HfSiC2 (space group P63mc), -1.6% isotropic strain within the (0001) plane by DFT-PBEsol → mh* (harmonic average over directions) 0.249 m₀, avg. in-plane stress (+ = tension) -4.709 GPa
Ti2FeAlO6 (space group Pmm2) by rev-vdW-DF2 → density of states within about 0.2 eV of the Fermi energy 0.543 states/eV per atom, spin polarization near the Fermi level 15.87 %
ZrMo2O8, atomically thin sheet by HSE06@PBE → calculated bandgap energy 5.09 eV
SbSBr (space group Pnma) by PBE+D3(BJ) → volume 26.1 Å³/atom; vs experiment: volume 26.18 Å³/atom (diffraction)
Ni12CdAl3 (space group P4/mmm) by PET-OMat-S (machine-learned potential) → formation energy from the elements -0.28 eV per atom
Hg5Zn3S7Se (space group P3m1), -1.5% biaxial strain in the (11-20) plane by Stillinger-Weber (force field) → volume 23.0 Å³/atom
RuNi3Ge4 (space group Pm), +1.2% [001] uniaxial strain by DFT-PBEsol → calculated bandgap energy 0.00 eV
HfNbTi2Si4 (space group Pmmm) by WC → calculated bandgap energy 0.00 eV
BiSbSe3, atomically thin sheet by revPBE+D3(BJ) → EA 4.50 eV
Ta2Si3C5 (space group R3m) by PET-OMat-S (machine-learned potential) (remark: without LO-TO splitting) → top zone-centre optical mode 805 cm⁻¹
rock-salt EuO, -0.5% [111] uniaxial strain by LAK (remark: doubtful) → density of states within about 0.2 eV of the Fermi energy 0.421 states/eV per atom, spin polarization near the Fermi level 89.66 %
SrCaZr2O6 (space group Fm-3m) by DFT-r2SCAN (remark: doubtful: it includes the strain energy of another functional's geometry) → formation energy from the elements -3.52 eV per atom
NbWAl10 (space group R-3) by rSCAN → density of states within about 0.4 eV of the Fermi energy 0.195 states/eV per atom
VCo3N (space group Pm-3m) by PET-OMat-S (machine-learned potential) → volume 10.6 Å³/atom
CsFeBr4 (space group P4/mmm) by SevenNet-l3i5 (machine-learned potential) → volume 34.5 Å³/atom; vs experiment: CsFeBr4 (Pnma): volume 36.72 Å³/atom (299 K, diffraction)
CdSnAl4O8 (space group C2/m), lattice fixed to that of MgSnAl4O8 by DFT-PBEsol → mean nearest-neighbour distance 1.875 Å, mean distance between the cadmium site and the 6 closest atoms 2.213 Å
LaScSi2O7 (space group C2), +0.8% isotropic strain within the (010) plane by DFT-PBEsol → mh* (harmonic average over directions) 2.362 m₀
Hf2TiN3 (space group C2/m), chemically ordered, Immm by rVV10 → density of states within about 0.4 eV of the Fermi energy 0.386 states/eV per atom
NaInO2 (space group R-3m), +2% [11-20] uniaxial strain by DFT-PBE (remark: doubtful) → mh* (harmonic average over directions) 1.635 m₀
Zn2InGa3O8 (space group R-3m) by DFT-r2SCAN → volume 11.0 Å³/atom
Mg2Cd2Zn3O7 (space group R3m), -1.2% isotropic strain within the (0001) plane by DFT-PBE → a-axis length 3.308 Å, lattice parameter c 59.19 Å, density 5.164 g cm⁻³, mean nearest-neighbour distance 2.011 Å, shortest bond length from Zn to its first coordination sphere 1.964 Å, longest center-to-vertex distance in the Zn coordination polyhedron 2.030 Å
NaMnBi (space group P4/nmm) by PW91 → largest local magnetic moment (spin contribution) 3.982 μB; vs experiment: ordered moment 4.58 μB (PbFCl type, for Mn, extrapolated to 0 K)
LaAu (space group Cmcm) by WC → volume 26.3 Å³/atom
Y2ScAlO6 (space group P-6m2) by MACE-MPA-0 (machine-learned potential) → VRH shear modulus G 65.63 GPa, E_VRH 171.8 GPa, stiffness matrix element C11 213.2 GPa, stiffness matrix element C12 112.7 GPa, stiffness matrix element C13 117.4 GPa, stiffness matrix element C33 227.1 GPa